Calculated properties

NbHf (space group Cm, #8) by PBEsol -> volume 19.4 Å³ per atom
In3Y (space group Pm-3m, #221), keeping the YTl3 lattice by PBEsol (remark: doubtful) -> mean Fermi velocity 6.688 10⁵ m/s
MgCd2ZnTe4 (space group Cm), +2% biaxial strain in the (001) plane by PBE -> energy relative to the unstrained cell 4.049 meV/atom, mean in-plane stress, positive in tension 0.953 GPa
TiCaO3 (space group R-3, #148) by PET-OMAD-S+D3(BJ) (machine-learned potential) -> volume 11.6 Å³ per atom [experiment: TiCaO3 (Pnma): volume 11.18 Å³/atom (298 K, diffraction)]
K2NiF4-type RuSr2O4, ε_biax = -0.8% in the (001) plane by SevenNet-l3i5 (machine-learned potential) -> energy relative to the unstrained cell 0.944 meV/atom, mean in-plane stress, positive in tension -1.402 GPa
AlCuC2O6 (space group R-3, #148), ε_biax = -0.75% in the (0001) plane by MACE-MPA-0 (machine-learned potential) -> energy relative to the unstrained cell 0.901 meV/atom, mean in-plane stress, positive in tension -1.998 GPa
Fe2Ni (space group P-3m1) by PBE -> net moment 1.96 μB per atom
K3SbS4 (space group Cmc2_1, #36), ε_biax = +1% in the (001) plane by PBE -> volume 31.3 Å³ per atom [experiment: unstrained K3SbS4 (Cmc21): volume 29.12 Å³/atom (diffraction)]
InGaN2 (space group R-3m, #166) by MACE-MPA-0 (machine-learned potential) -> energy of formation 0.15 eV per atom
Ge3N2P2 (space group Pm), -2% biaxial strain in the (001) plane by PBE -> density of states within about 0.4 eV of the Fermi level 0.134 states/eV per atom, mean in-plane stress, positive in tension -3.634 GPa
SnZr2SrBa2O9 (space group P3m1, #156), ε_biax = -1% in the (0001) plane by PBE0@PBE -> calculated smallest direct gap 6.729 eV
Nb2VN3 (space group C2/m, #12) by PBEsol -> energy of formation -1.19 eV per atom
Zn4SSe3 (space group Pmm2, #25) by PBEsol -> density of states within about 0.2 eV of the Fermi level 0.155 states/eV per atom
PbBeS2 (space group P-6m2) by r2SCAN+rVV10 -> energy of formation -0.66 eV per atom
Ni3KCs2F9 (space group P6_3/mmc, #194) by r2SCAN -> largest spin moment on one atom 1.740 μB
TaScO4 (space group Pc, #7), at p = 3 GPa by PBEsol (remark: doubtful) -> hole mass (harmonic mean over directions) 4.645 m_e
Li8GeO6 (space group P6_3cm, #185), +3% [1-100] uniaxial strain by r2SCAN -> hole mass (harmonic mean over directions) 2.339 m_e, energy relative to the unstrained cell 3.234 meV/atom, uniaxial stress, positive in tension 3.671 GPa
SnSi3C4 (space group P-43m, #215) by GFN1-xTB (tight binding) -> volume 11.7 Å³ per atom
ZrHfSi4 (space group F222, #22) by RPBE -> density of states within about 0.2 eV of the Fermi level 0.318 states/eV per atom
K6CSe (space group P-6m2, #187) by PET-MAD-S 1.6 (machine-learned potential) -> elastic constant C11 -118.6 GPa, elastic constant C12 147.5 GPa, elastic constant C13 6.63 GPa, elastic constant C33 24.95 GPa, elastic constant C44 0.45 GPa
SnNiAg2 (space group P4/nmm, #129) by PET-MAD-S 1.6 (machine-learned potential) -> volume 16.6 Å³ per atom
InGaPSb (space group R3m), -1.5% uniaxial strain along [11-20] by PBE -> density of states within about 0.2 eV of the Fermi level 0.163 states/eV per atom, mean Fermi velocity 3.676 10⁵ m/s, energy relative to the unstrained cell 0.946 meV/atom, uniaxial stress, positive in tension -0.750 GPa
SnMgO2 (space group Cm, #8) by PBE -> mean distance from the Sn site to its 4 nearest neighbours 2.494 Å
In2Sc3N5 (space group I4/mmm, #139) by PET-OMat-S+D3(BJ) (machine-learned potential) -> shear modulus (Hill average) 122.9 GPa, Young's modulus (Hill average) 302.5 GPa, elastic constant C11 376.4 GPa, elastic constant C12 79.05 GPa, elastic constant C13 116.7 GPa, elastic constant C33 311.2 GPa